Simulation summary

Compound & Space group & experiment & Theory & Volume [Å³/atom] \\
\hline
CsGd2Ag3Se5 & Cmcm & volume 26.35 Å³/atom (diffraction) & r2SCAN+rVV10 & 26.3 \\
monoclinic Hf3Zr4Co2 & #12 & - & r²SCAN & 20.6 \\
monoclinic La4Co3O10 & #14 & - & r2SCAN+U & 12.4 \\
K2VCl4F2 & C2/m & - & r2SCAN+U+rVV10 & 22.2 \\
C6H6As2Cl4N2 & P-1 & volume 15.34 Å³/atom (293 K, diffraction) & r2SCAN+rVV10 & 14.5 \\
SrCaSiS4 & P21/m & - & r²SCAN & 23.5 \\
rhombohedral AuCrTe2 & #166 & - & r2SCAN+rVV10 & 27.8 \\
orthorhombic Ag14AuGa & #38 & - & r²SCAN & 17.2 \\
hexagonal SrLaPd4Sn2 & #187 & - & r²SCAN & 23.1 \\
monoclinic Ba6P2Br3Cl & #12 & - & r2SCAN+rVV10 & 35.1 \\
monoclinic YMg11Pd & #12 & - & r²SCAN & 22.2 \\
rhombohedral NaCu(CO3)2 & #148 & - & r²SCAN & 10.1 \\
orthorhombic LaAu5Si2 & #71 & - & r²SCAN & 19.4 \\
monoclinic K2TlUSe4 & #10 & - & r2SCAN+rVV10 & 31.0 \\
monoclinic Fe2PaO4 & #12 & - & r2SCAN+U & 14.0 \\
TiPd6In5 & Cmmm & - & r²SCAN & 17.1 \\